r²SCAN+rVV10 gives alpha-V2O5 (Pmmn) an average volume per atom of 12 Å³ per atom. In experiments on it, the volume is 12.65 Å³/atom (diffraction).